| Compound | Symmetry | Theory | Result | experiment |
|---|---|---|---|---|
| Cr$_6$PSb$_5$ | R32 | DFT (PBEsol) | magnetic moment per atom 1.17 μB/atom | - |
| hexagonal diamond Si | P63/mmc | CHGNet 0.3.0 (machine-learned potential) | average volume per atom 20.3 Å3/atom | Si (Fd-3m): volume 20.02 Å³/atom (300 K, diffraction) |